Calculated properties

## Pb3Sn5 in C222
PBEsol results
mean atomic volume: 28.5 Å³ per atom

## Al10MoW in P312, -0.75% strain applied along the [1-100] axis
r2SCAN results
mean atomic volume: 15.0 Å³ per atom

## Se3TeW2 in Imm2
PET-OMat-S+D3(BJ) (machine-learned potential) results
mean atomic volume: 21.3 Å³ per atom

## Ba2InNd in Fm-3m
MACE-MPA-0 (machine-learned potential) results
mean atomic volume: 39.9 Å³ per atom

## VFeSb in F-43m
PET-OMat-S (machine-learned potential) results
mean atomic volume: 16.2 Å³ per atom

## LiMoO8P2 in P21/c, -3% strain applied along the [100] axis
CHGNet 0.3.0 (machine-learned potential) results
mean atomic volume: 12.4 Å³ per atom

## 4H-CSi in P63mc
LDA results
mean atomic volume: 10.1 Å³ per atom
measured: CSi (R3m): volume = 10.35 Å³/atom (diffraction)

## Al2AsGaSb2 in Imm2, pressure: 1.5 GPa
r2SCAN results
mean atomic volume: 26.4 Å³ per atom

## BN in P-6m2
rVV10 results
mean atomic volume: 9.1 Å³ per atom
measured: BN (F-43m): volume = 5.91 Å³/atom (diffraction)

## Mg3HgO4 in Cmmm, -0.75% biaxial strain in the (100) plane
SCAN results
mean atomic volume: 10.6 Å³ per atom

## F4MgZn in P-421m, +1% (001) biaxial strain
SevenNet-0+D3(BJ) (machine-learned potential) results
mean atomic volume: 11.7 Å³ per atom

## As4Ga5P in R3m
PBEsol results
mean atomic volume: 22.1 Å³ per atom

## hexagonal close-packed Lu, pressure: 4 GPa
vdW-DF2 results
mean atomic volume: 27.8 Å³ per atom
measured: Lu (P63/mmc) at ambient pressure: volume = 29.50 Å³/atom (diffraction)

## PdSi2Ti in Pmn21, -1.5% (001) biaxial strain
PBE results
mean atomic volume: 14.4 Å³ per atom

## HfVS4 in Pc
MACE-MPA-0 (machine-learned potential) results
mean atomic volume: 18.2 Å³ per atom

## AlAs4BIn2 in Cm
PET-OMAD-S (machine-learned potential) results
mean atomic volume: 22.8 Å³ per atom

## Er in P63/mmc
PBEsol results
remark: not the ground state
mean atomic volume: 30.7 Å³ per atom
measured: volume = 30.50 Å³/atom (43 K, diffraction)

## MoReS3Se in P3m1
PBE+D3(BJ) results
mean atomic volume: 17.9 Å³ per atom

## Hf2N4NbTi in R3m, +2% (0001) biaxial strain
PBEsol results
mean atomic volume: 10.8 Å³ per atom

## ISbZn2 in P-6m2, pressure: 0.5 GPa
r2SCAN results
mean atomic volume: 25.4 Å³ per atom

## cubic Laves phase HfZn2
PBE results
mean atomic volume: 16.5 Å³ per atom
measured: volume = 16.34 Å³/atom (diffraction)

## H2Na2OTe in Pm
PBEsol results
mean atomic volume: 18.7 Å³ per atom

## La2O6PbSn in P4/mmm
SevenNet-l3i5 (machine-learned potential) results
mean atomic volume: 15.9 Å³ per atom

## O8Si3Ti in P3, pressure: 1.5 GPa
r2SCAN results
mean atomic volume: 16.4 Å³ per atom